First-principles data

| Compound | Symmetry | Case | experiment | Theory | Remark | Volume per atom [A^3/atom] |
|---|---|---|---|---|---|---|
| tetragonal NaYZr2O6 | P4/mmm, No. 123 | 4 GPa | - | PBEsol | - | 13 |
| hexagonal close-packed Re | - | - | volume 14.71 Å³/atom (diffraction) | PET-OMAD-S (machine-learned potential) | - | 15 |
| hexagonal V2WMoS8 | P-6m2, No. 187 | - | - | rev-vdW-DF2 | - | 17 |
| AuAgSn2 | Imm2 | - | - | PET-OMat-S (machine-learned potential) | - | 24 |
| La2RuAlO6 | P4/mmm | - | - | CHGNet 0.3.0 (machine-learned potential) | - | 12 |
| hexagonal WP | P-6m2, No. 187 | +2% axial strain in the [11-20] direction | unstrained WP (Pnma): volume 14.39 Å³/atom (diffraction) | SevenNet-l3i5 (machine-learned potential) | - | 15 |
| Mg2CdCaSe4 | Cm | +1% biaxial strain in the (001) plane | - | PBEsol | - | 29 |
| zinc-blende GaAs | F-43m | at 3 GPa | GaAs (F-43m) at ambient pressure: volume 22.59 Å³/atom (diffraction) | PBEsol | doubtful | 22 |
| tetragonal In2BAlN4 | I-4, No. 82 | - | - | r2SCAN | - | 11 |
| trigonal CuInI4 | P-3m1, No. 164 | +1.2% (0001) biaxial strain | - | PBE+D3(BJ) | - | 32 |
| Pd3NiGe4 | Pm | at 2.5 GPa | - | PET-OMat-S (machine-learned potential) | - | 16 |
| tetragonal Bi2O2S | I4/mmm, No. 139 | - | - | PBE | - | 19 |
| orthorhombic PdPb4 | Ccce, No. 68 | -0.5% axial strain in the [010] direction | - | MACE-MPA-0 (machine-learned potential) | - | 29 |
| tetragonal NaLiB2O4 | I-4, No. 82 | I-4 chemical order, 33% hetero-pairs | - | PBE | - | 8 |
| orthorhombic AgMg2GaSe4 | Pmn2_1, No. 31 | +3.6% (010) biaxial strain | - | CHGNet 0.3.0 (machine-learned potential) | - | 27 |
| InGa3Te2Se2 | P3m1 | at 4 GPa | - | LDA | - | 25 |